According to PBEsol+D3(BJ), Na4SeSO8 (space group F222) (remark: doubtful: it includes the strain energy of another functional's geometry) has an alloy formation enthalpy from the Fddd parent compounds Na2SeO4 and Na2SO4 of 3.337 meV/atom.
At the PET-MAD-S 1.6+D3(BJ) (machine-learned potential) level, a neutral W-on-Mo antisite (WMo) in MoWS4 (space group P-6m2) (24-atom cell, from the pure elements) shows an E_f of 0.18 eV.
According to revPBE+U, Co at the B position (CoB) (site 1 of 2) in LaB2O4Cl (space group P-1) (1 in 8) has a total spin magnetic moment of the cell of 4 Bohr magnetons and a largest single-site spin moment (m_max) of 3.061 Bohr magnetons.
At the rev-vdW-DF2 level, a 2D sheet of CrTiS4 (space group P2/m) (1 layer) shows a cleavage energy of 0.42 J/m².
At the r2SCAN meta-GGA level, Li2TiF6 (lithium hexafluorotitanate) (space group P42/mnm) shows a lattice constant a of 4.623 Å, a c-axis length of 8.876 Å, a theoretical density of 3.077 g cm⁻³, a mean nearest-neighbor separation of 1.901 Å and a minimum distance between any two atoms of 1.872 Å. When it is measured, a = 4.63, c = 8.935 Å (diffraction).
According to DFT-LDA, a 2D sheet of Sb4Se3Te3 (space group Pm) (1 layer) (remark: doubtful: it includes the strain energy of another functional's geometry) has a formation energy of -0.08 eV per atom.
According to GGA-PBEsol, SnSi3 (space group P3m1) has a lattice constant a of 4.015 Å, a c-axis length of 6.671 Å, a theoretical density of 3.619 g cm⁻³, a mean nearest-neighbor separation of 2.418 Å and a mean separation ⟨d⟩ between silicon and its 4 closest neighbors of 2.454 Å.
According to HSE06@PBE, TaYCl8 (space group P2) has a theoretical E_gap of 3.55 eV.
At the GGA-PBEsol level, Cd2TeSe (space group P4/mmm) (remark: doubtful) shows a D(E) averaged from about 0.4 eV below to about 0.4 eV above EF of 0.279 states/eV per atom.
According to GGA-PBEsol, CuGaAl (space group F-43m) has a formation energy of -0.15 eV per atom.
At the B3LYP level, WSnO5 (space group Pmc21) shows a theoretical E_gap of 3.16 eV.
At the SevenNet-l3i5 (machine-learned potential) level, a neutral Sn-on-Se antisite (SnSe) (next to 3 Bi and 3 Sb) in BiSnSbSe4 (space group R3m) (28-atom cell, from the pure elements) (remark: doubtful: it includes the strain energy of another functional's geometry) shows an E_f of 1.75 eV.
According to SevenNet-l3i5 (machine-learned potential), Th2S3-type Ti2O3 (space group Pnma) has a mean atomic volume of 9.2 Å³/atom. When Ti2O3 (R-3c) is measured, the volume is 10.53 Å³/atom (diffraction).
According to rev-vdW-DF2, Ga at the Ge position (GaGe) in GePbCSn (space group R3m) (25% Ga) has a D(E) averaged from about 0.4 eV below to about 0.4 eV above EF of 0.245 states/eV per atom.
According to GGA-PBEsol, corundum-type gallia has an average electronic part of the relative permittivity of 4.376, an orientationally averaged refractive index in the long-wavelength limit of 2.092 and a linear birefringence (e-ray index minus o-ray index) of -0.030. As measured, it has an electronic permittivity of 3.69 (α, corundum). As measured, Ga2O3 (R-3c) has a refractive index of 2.01 (film, 269 nm, at 633 nm, spectroscopic ellipsometry).
At the r2SCAN meta-GGA level, the (010) surface of NiPt3Si4 (space group P21/m) (5.3 Å film) shows a vacuum work function of 4.75 eV.
At the r2SCAN meta-GGA level, Ag2SbPS6 (space group Cm) shows a hole effective mass mh* harmonically averaged over directions of 1.761 m_e.
At the GGA-PBEsol level, the (10-10) surface of CrMnTe2 (space group P-3m1) (7.1 Å film) shows a mean nearest-neighbor separation of 2.741 Å, a distance between the top and bottom atomic planes of the slab of 5.917 Å and a minimum distance between any two atoms of 2.718 Å.
According to HSE06 hybrid DFT, the (11-20) surface of ZnHgSeTe (space group R3m) (6.4 Å film) has a theoretical Eg (direct) of 1.942 eV.
According to MACE-MPA-0 (machine-learned potential), the (111) surface of Sn3Ce (space group Pm-3m) (8.2 Å film) has a γ_surf of 0.67 J/m².
According to DFT-LDA, ScGeBiTe4 (space group R3m) has a C13 of 27.60 GPa, a C33 of 67.66 GPa, a C44 of 31.01 GPa and a ν (Hill average) of 0.243.
At the GGA-PBEsol level, Nb at the W position (NbW) (site 1 of 2) in MoW3O12 (space group Pmm2) (1 in 6) shows a theoretical largest energy gap near the Fermi level of 0.357 eV and a theoretical HOMO-LUMO energy gap ΔEHL of 0.000 eV.
According to GGA-PBE, the (11-20) surface of ZrMgSb2 (space group R-3m) (8.1 Å film) has a theoretical E_gap of 0.00 eV.
According to GGA-PBEsol, SnTiCaSrO6 (space group Pmmm) (remark: doubtful) has an effective mass of electrons of 1.73 m_e.
According to GGA-PBE, beta-quartz germanium oxide (space group P6222) has a formation energy of -1.56 eV per atom. When GeO2 (phase not stated) is measured, the formation enthalpy is -580 kJ/mol, or -2 eV/atom (298 K).
At the GGA-PBEsol level, the (11-20) surface of CrN (space group P-6m2) (6.6 Å film) (remark: doubtful) shows a mean nearest-neighbor separation of 1.935 Å, a distance between the top and bottom atomic planes of the slab of 5.225 Å and a minimum distance between any two atoms of 1.871 Å.
According to PBE+D3(BJ), the (11-20) surface of InB3P2Sb2 (space group R3m) (9.3 Å film) has a CBM depth below vacuum of 4.28 eV.
At the HSE06 hybrid DFT level, a neutral Te vacancy (6-fold site) in a sheet of SnSb2Te4 (28-atom cell) shows a theoretical HOMO-LUMO energy gap ΔEHL of 0.151 eV.
According to GGA-PBE, Ge substituting for Si in LaCuSi (space group P63/mmc) (1 in 8) has a D(E) averaged from about 0.4 eV below to about 0.4 eV above EF of 0.576 states/eV per atom.
According to GGA-PBE, Fe5PtNi4 (space group Pmmm) has a theoretical E_gap of 0.00 eV.
According to r2SCAN+rVV10, the (100) surface of Au2Pt3Ag (space group C2) (9.3 Å film) (remark: doubtful: it includes the strain energy of another functional's geometry) has a γ_surf of 1.58 J/m².
According to GGA-PBEsol, the (110) surface of CdCoIrSi (space group P4mm) (8.0 Å film) has a D(E) averaged from about 0.2 eV below to about 0.2 eV above EF of 0.708 states/eV per atom, a spin polarization near the Fermi level of -32.73 % and a largest single-site spin moment (m_max) of 0.689 Bohr magnetons.